Simulation summary

1. Ca3MgSi2O8 (P21/c): DD-r2SCANH computed E<sub>gap</sub> 8.70 eV
2. Sr3ZnS4 (R3m): HSE06 computed smallest direct band-gap energy E<sub>g</sub>,dir 2.20 eV
3. RbLiSb2O6 (P-31m): HSE06 V/N 16.1 Å³ per atom
4. cotunnite-type manganese difluoride: r2SCAN+U+rVV10 net magnetic moment μ 0.00 μB per atom
5. Fe2OBr4 (C2/m): r2SCAN+U+rVV10 highest magnetic moment on any atom 3.47 μB, magnetization 0.00 T, min(E<sub>non</sub>-FM) − E<sub>FM</sub> -225.1 meV per magnetic atom
6. CrSbS (P213): r2SCAN+rVV10 highest magnetic moment on any atom 2.89 μB, magnetization 0.59 T, min(E<sub>non</sub>-FM) − E<sub>FM</sub> 39 meV per magnetic atom
7. CuNi<sub>4</sub>O<sub>5</sub> (C2/m): r2SCAN net magnetic moment μ 0.00 μB per atom
8. IrGe (Pnma): r2SCAN V/N 15.6 Å³ per atom; vs lab value: volume 15.37 Å³/atom (diffraction)
9. NaCa<sub>2</sub>Fe<sub>2</sub>O<sub>5</sub> (P1): r2SCAN+U highest magnetic moment on any atom 4.02 μB, magnetization 0.00 T, min(E<sub>non</sub>-FM) − E<sub>FM</sub> -9.2 meV per magnetic atom
10. Be<sub>2</sub>As<sub>2</sub>O<sub>7</sub> (R-3): r2SCAN+rVV10 mass density 3.00 g/cm3, E<sub>coh</sub> per atom 4.90 eV per atom
11. Ra2AcTaO6 (P1): r2SCANh enthalpy of formation -3.18 eV per atom
12. ferrous molybdate (P2/c): HSE06 E<sub>g</sub>^HSE06 1.49 eV
13. Na<sub>4</sub>Cu<sub>6</sub>O<sub>5</sub> (P-62c): r2SCAN high-frequency dielectric constant ε<sub>∞</sub> (r2SCAN) 5.49
14. RbFeCl4 (P21): r2SCAN+U+rVV10 highest magnetic moment on any atom 3.90 μB, magnetization 0.00 T, min(E<sub>non</sub>-FM) − E<sub>FM</sub> -2 meV per magnetic atom
15. WMn<sub>2</sub>B<sub>2</sub> (Cmmm): r2SCAN enthalpy of formation -0.34 eV per atom
16. ScCo4Pd (F-43m): r2SCAN mass density 8.23 g/cm3, energy relative to competing phases 90 meV atom⁻¹, E<sub>coh</sub> per atom 4.72 eV per atom, electronic DOS g(E<sub>F</sub>) 0.92 per eV per atom